DFT results

DFT (LDA) gives indium aluminum nitride (InAl2N3) (P3m1, trigonal) (uniaxial strain ∥ [11-20]: +2%) a calculated Eg of 1.22 eV.
DFT (PBE) predicts that hafnium tantalum carbide (HfTaC2) (Cm, monoclinic) (biaxially strained by -1% in the (001) plane) has a calculated Eg of 0.00 eV.
As measured, V2O5 (Pmmn) at ambient pressure has a band gap of 2.34 eV. DFT (LDA) predicts that α-V2O5 (Pmmn) (at 2 GPa) has a calculated Eg of 1.15 eV.
HSE06@PBE predicts that GeSi2N4 (R3m, rhombohedral) has a calculated Eg of 3.86 eV.
DFT (LDA) gives PbSrHf2O6 (P4/mmm) (at 12 GPa) a calculated Eg of 3.42 eV.
HSE06@PBE predicts that Ga3Al3AsP5 (P1) (+3% shear strain between [100] and [001]) has a calculated Eg of 2.07 eV.
DFT (PBEsol) gives NbMoS2Se2 (P3m1, trigonal) (biaxially strained by -1.6% in the (0001) plane) a calculated Eg of 0.00 eV.
DFT (PBE) predicts that the Hg-Bi compound HgBi3 (I4/mmm, tetragonal) has a calculated Eg of 0.00 eV.
hybrid DFT (HSE06) gives potassium scandium titanium oxide (KScTi2O6) (P4/mmm, tetragonal) a calculated Eg of 2.83 eV.
When unstrained KZn2BO3Cl2 (R32) is measured, the optical gap is 6.39 eV (UV absorption). DFT (r2SCAN) predicts that KZn2BO3Cl2 (R32, rhombohedral) ((0001) in-plane biaxial strain of +1.6%, no out-of-plane cell relaxation) has a calculated Eg of 4.35 eV.
HSEsol gives dolomite-type BaB2TiO6 (R-3) a calculated Eg of 4.19 eV.
DFT (PBE) gives cobalt zinc telluride (CoZnTe2) (P3m1, trigonal) (biaxially strained by +0.75% in the (11-20) plane) a calculated Eg of 0.00 eV.
As measured, unstrained PtTe (R-3m) has a band gap of 0 eV (a metal, no gap). PBE+D3(BJ) gives PtTe (R-3m) (+2% biaxial strain in the (0001) plane) a calculated Eg of 0.00 eV.
Experimentally, GeSe (orthorhombic, Pnma) has a band gap of 1.1 eV (indirect). HSEsol predicts that GeSe (Ibam, orthorhombic) has a calculated Eg of 0.00 eV.
In experiments on Si0.5Ge0.5 (alloy, amorphous), the optical gap is 1.45 eV (film, hydrogenated a-Si,Ge:H, about 50 at.% Ge, glow discharge, Tauc plot). SCAN predicts that ordered Si0.5Ge0.5 (P-3m1, trigonal) has a calculated Eg of 0.69 eV.
r2SCAN+SOC gives the Au-Ag-Sn compound Au2AgSn3 (P-3m1, trigonal) (constrained to the Au2CuSn3 lattice) a calculated Eg of 0.00 eV.
optB86b-vdW predicts that Mo2RuCo (P4/mmm) has a calculated Eg of 0.00 eV.
hybrid DFT (HSE06) predicts that barium lead tin oxide (Ba2PbSnO6) (Fm-3m, cubic) has a calculated Eg of 0.85 eV.
DFT (PBE) gives Zn3S2Te (I-4m2, tetragonal) a calculated Eg of 1.07 eV.
GLLB-SC gives a nanosheet of MgZnAsCl a calculated Eg of 1.75 eV.
rev-vdW-DF2 gives Ti2CS2 (I4/mmm) (+3.38% shear strain between [110] and [001]) a calculated Eg of 0.00 eV.
PBEsol+D3(BJ) predicts that GaSbI (P-3m1, trigonal) has a calculated Eg of 0.00 eV.
GW (G₀W₀@PBE) predicts that PbFCl-type ZrOS (uniaxial strain ∥ [110]: -3%) has a calculated Eg of 1.54 eV.
optB88-vdW gives anhydrite (CaSO4) (Cmcm) (-0.5% biaxial strain in the (100) plane) a calculated Eg of 5.77 eV.
hybrid DFT (HSE06) predicts that Bi2Sb2S3Te3 (R3m, rhombohedral) ((001) in-plane biaxial strain of +3%, no out-of-plane cell relaxation) has a calculated Eg of 0.56 eV.
In experiments on unstrained MgSiO3 (enstatite, Pbca), the band gap is 8.8 eV (300 K, normal-incidence specular reflectance). HSE06@PBE predicts that HT-clinoenstatite MgSiO3 (biaxially strained by +1.5% in the (001) plane) has a calculated Eg of 6.26 eV.
Experimentally, AlAs (phase not stated) has a band gap of 2.22 eV (77 K, indirect, excitonic gap, photoluminescence). hybrid DFT (HSE06) predicts that WZ AlAs has a calculated Eg of 2.45 eV.
Experimentally, unstrained ZnGeN2 (orthorhombic, Pna21) has a band gap of 3.3 eV (direct). LAK predicts that ZnGeN2 (R3m, rhombohedral) (uniaxial strain ∥ [0001]: +1%) has a calculated Eg of 0.00 eV.
optB86b-vdW gives TaC (P63/mmc) (at 10 GPa) a calculated Eg of 0.00 eV.
WC predicts that scandium indium oxide (ScIn3O6) (R3, rhombohedral) (biaxially strained by +3% in the (0001) plane) has a calculated Eg of 1.63 eV.
PBE0 gives Sc2CH2 (I-4m2) a calculated Eg of 2.27 eV.
optB88-vdW gives the Au-Cd-Sn compound AuCdSn2 (P-6m2, hexagonal) (uniaxial strain ∥ [11-20]: -2.4%) a calculated Eg of 0.00 eV.